Simulation summary

Within MACE-MPA-0 (machine-learned potential), tetragonal AlAgSiO4 (I-4, tetragonal) is found to have a shear modulus (Hill average) of 31.07 GPa, a Young's modulus (Hill average) of 80.87 GPa, an elastic constant C11 of 112.0 GPa, an elastic constant C12 of 34.59 GPa, an elastic constant C13 of 55.24 GPa and an elastic constant C33 of 97.55 GPa.

tetragonal ordered Zn2Se0.5S0.5Po (I-4, tetragonal) was studied in DFT (PBEsol), where its hole mass (harmonic mean over directions) equals 0.092 m_e, its shear modulus (Hill average) equals 24.17 GPa, its Young's modulus (Hill average) equals 63.23 GPa, its elastic constant C11 equals 75.68 GPa and its elastic constant C12 equals 43.70 GPa.

Within r2SCAN meta-GGA, Mg2ZrPt4Ge (P4/mmm) is found to have a volume of 16.3 Å³/atom.

Within PET-OMat-S (machine-learned potential), Pb5SeTe4 (R3m) (remark: doubtful: it relaxed to a cell whose proportions differ from the given one's by over 8%) is found to have a volume of 45.0 Å³/atom.

BaCrNiAs2 (I-4m2) (at 12 GPa) was studied in HSE06 hybrid DFT (remark: doubtful), where its density of states within about 0.2 eV of the Fermi level equals 0.166 states/eV per atom, its spin polarisation near the Fermi level equals 99.80 % and its largest spin moment on one atom equals 3.110 μB.

Within r2SCAN meta-GGA, monoclinic ordered Zn0.5Cd0.5Se0.25Te0.75 (C2, monoclinic) is found to have a volume of 30.1 Å³/atom.

Within HISS, Ni3ZnAl2 (P4/mmm) is found to have a lowest optical phonon at the zone centre (negative if imaginary) of 140.2 cm⁻¹.

TaRh (Cmcm) was studied in BEEF-vdW, where its volume equals 16.4 Å³/atom.

half-Heusler PtTiGe (F-43m, cubic) (uniaxial ε_[001] = +2%, ε_⊥ = 0) was studied in HSE06 hybrid DFT (remark: without LO-TO splitting), where its highest zone-center phonon frequency equals 244 cm-1.

rhombohedral SnCoF6 (R-3, rhombohedral) was studied in r2SCAN meta-GGA, where its volume equals 13.3 Å³/atom. As measured, it has a volume of 13.65 Å³/atom (diffraction).

Within MACE-MPA-0 (machine-learned potential), orthorhombic Ni2V (Cmcm, orthorhombic) is found to have a formation energy of -0.22 eV/atom.

rhombohedral ordered Cd0.4Zn0.6S0.4Te0.6 (R3m, rhombohedral) (+2.4% (0001) biaxial strain) was studied in r2SCAN+D4, where its theoretical smallest direct gap equals 0.664 eV.

tetragonal silicon disulfide (I-42d, tetragonal) (+2.25% [110] uniaxial strain) was studied in r2SCAN meta-GGA, where its lattice constant a equals 5.615 Å, its lattice constant c equals 8.581 Å, its density equals 2.264 g/cm³, its mean distance to the nearest neighbour equals 2.136 Å, its shortest distance from Si to its first shell of neighbours equals 2.136 Å and its longest distance from Si to its first shell of neighbours equals 2.138 Å. In experiments on unstrained SiS2 (I-42d), a = 5.42, c = 8.718 Å (diffraction). In experiments on unstrained SiS2 (Ibam), the density is 2020 kg/m³, or 2.02 g/cm³ (298 K).

Within DFT (PBEsol), ScRhGa5 (P4/mmm) is found to have a phonon-limited resistivity at 300 K of 16.6 μΩ cm.

tetragonal InMn2CuS4 (I-42m, tetragonal) was studied in DFT (PBEsol), where its net magnetic moment equals 0.00 μB/atom.

Within r2SCAN-L, tetragonal NiCo2Al (P4/mmm, tetragonal) is found to have a net magnetic moment of 0.74 μB/atom.

Within TPSS, orthorhombic Pd5NiHf3Mg3 (Cmm2, orthorhombic) (under 4 GPa) is found to have a density of states within about 0.4 eV of the Fermi level of 0.612 states/eV per atom.

Within r2SCAN meta-GGA, orthorhombic IrCoGe2 (Pmn2_1, orthorhombic) (+1% [010] uniaxial strain) (remark: without LO-TO splitting) is found to have a highest zone-center phonon frequency of 285 cm-1.

rhombohedral ordered AlP0.125As0.375Sb0.5 (R3m, rhombohedral) was studied in DFT-LDA (remark: doubtful: it includes the strain energy of another functional's geometry), where its formation energy equals -0.27 eV/atom.

tetragonal RhRuSrP2 (I-4m2, tetragonal) was studied in DFT (PBEsol), where its formation energy equals -1.01 eV/atom.

hexagonal TiW3C4 (P-6m2, hexagonal) was studied in WC, where its density of states within about 0.2 eV of the Fermi level equals 0.383 states/eV per atom, its spin polarisation near the Fermi level equals 17.80 % and its largest spin moment on one atom equals 0.255 μB.

Within r2SCAN meta-GGA, Rb2Cd2SnTe4 (C2/m) (remark: doubtful) is found to have a hole mass (harmonic mean over directions) of 0.719 m_e.

Within SCAN, orthorhombic AlTiMg2 (F222, orthorhombic) (remark: doubtful: it includes the strain energy of another functional's geometry) is found to have an energy of mixing from Ti3Al and Mg3Al in the I4/mmm structure of 161.7 meV/atom.

orthorhombic cobalt monosilicide (Pnma, orthorhombic) was studied in HSE06 hybrid DFT, where its density of states within about 0.4 eV of the Fermi level equals 0.221 states/eV per atom.